RPBE gives FeB-type HfSi [Pnma] (+1.2% biaxial strain in the (100) plane) a calculated energy band gap of 0.0 eV.
AM05 gives Ge1 Ni4 Si3 [Pm, No. 6] an electronic density of states near the Fermi level (within about 0.2 eV) of 0.272 states/eV per atom.
PBEsol+D3(BJ) gives Cu1 In1 Sn1 [I4/mmm, No. 139] an E_f of 0.0 eV per atom.
PBE0@PBE gives N1 O1 Ta1 [C2/m, No. 12] a calculated E_g (direct) of 4.431 eV. In experiments on it, the smallest direct gap is 2.59 eV (powder, optical).
PBE gives W2MoSi6 [C222] (+1.6% biaxial strain in the (100) plane) a length of lattice vector a of 4.580 Å, a lattice constant b of 8.133 Å, a unit cell dimension c of 6.744 Å, a D_calc of 8.358 g/cm3, an average nearest-neighbor distance of 2.603 Å and a minimum distance from Mo to its nearest neighbors of 2.611 Å.
bond-order (force field) gives Cd2 Se1 Te1 [R3m, No. 160] (remark: without LO-TO splitting) a highest optical phonon frequency at Γ of 215 cm-1.
PBEsol gives perovskite MgGeO3 [Pnma] a bulk elastic modulus of 201 GPa. When it is measured, the bulk modulus is 229 GPa (perovskite).
MACE-MPA-0 (machine-learned potential) gives Ir1 Ni3 Si4 [R3, No. 146] a G_H of 61.83 GPa, a Young's modulus (Voigt–Reuss–Hill average) of 167.8 GPa, a single-crystal elastic constant C11 of 271.6 GPa, a single-crystal elastic constant C12 of 151.8 GPa, a single-crystal elastic constant C13 of 154.8 GPa and a single-crystal elastic constant C33 of 291.7 GPa.